First-principles data

Calculations on SrLaMnTaO$_6$ (P2$_1$) with DFT (r2SCAN) yield a bulk modulus of 148 GPa.
With DFT (r2SCAN), we obtain for LaNi4Pt (F-43m) a bulk modulus of 140 GPa.
With DFT (r2SCAN), we obtain for Mn$_5$GeB$_2$ (I4/mcm) a bulk modulus of 126 GPa.
With DFT (r2SCAN), we obtain for Y$_5$Fe$_2$Te$_2$ (Cmcm) a bulk modulus of 60 GPa.
With DFT (r2SCAN), we obtain for chalcopyrite CuBSe$_2$ (I$\bar{4}$2d) a bulk modulus of 98 GPa.
Calculations on BaCaGe (Pnma) with DFT (r2SCAN) yield a bulk modulus of 32 GPa.
Calculations on FePd$_4$ (P4/mmm) with DFT (r2SCAN) yield a bulk modulus of 185 GPa.
With r²SCAN+rVV10, we obtain for Li4MgSb2 (R3m) a bulk modulus of 37 GPa.
With DFT (r2SCAN), we obtain for Mg$_2$Ag$_5$Sn (P4/mmm) a bulk modulus of 82 GPa.
Calculations on Cd$_2$SnSiP$_4$ (I$\bar{4}$) with DFT (r2SCAN) yield a bulk modulus of 73 GPa.
With DFT (r2SCAN), we obtain for Ag$_2$Al$_5$ (R$\bar{3}$m) a bulk modulus of 98 GPa.
With DFT (r2SCAN), we obtain for HfZrO (P3m1) a bulk modulus of 180 GPa.
With DFT (r2SCAN), we obtain for HfZr$_9$In$_2$ (P4/mmm) a bulk modulus of 98 GPa.
With DFT (r2SCAN), we obtain for SrNi3 (P63/mmc) a bulk modulus of 78 GPa.
With r²SCAN+rVV10, we obtain for SrZn$_2$O$_3$ (Immm) a bulk modulus of 138 GPa.
With r²SCAN+rVV10, we obtain for K$_2$Pb$_2$Te$_3$ (I2$_1$3) a bulk modulus of 17 GPa.
With DFT (r2SCAN), we obtain for CaCrO4·H2O (Pbca) a bulk modulus of 55 GPa.
Calculations on ScPtZn (Cmcm) with r²SCAN+rVV10 yield a bulk modulus of 138 GPa.
Calculations on Mn$_5$Rh$_2$ (C2/m) with DFT (r2SCAN) yield a bulk modulus of 125 GPa.
With r²SCAN+rVV10, we obtain for Li3GaF6 (R3) a bulk modulus of 71 GPa.
With DFT (r2SCAN), we obtain for Y$_2$CuSb$_4$ (P$\bar{4}$m2) a bulk modulus of 72 GPa.
With DFT (r2SCAN), we obtain for Y$_7$Al$_{24}$WO$_{48}$ (C2) a bulk modulus of 171 GPa.
With r²SCAN+rVV10, we obtain for S$_2$O$_5$F$_2$ (P$\bar{4}$2$_1$c) a bulk modulus of 13 GPa.
Calculations on ScAl$_3$ (R$\bar{3}$m) with DFT (r2SCAN) yield a bulk modulus of 91 GPa. Experimentally, ScAl3 (L12 ordered cubic, Pm-3m) has a bulk modulus of 91.5 GPa (298 K).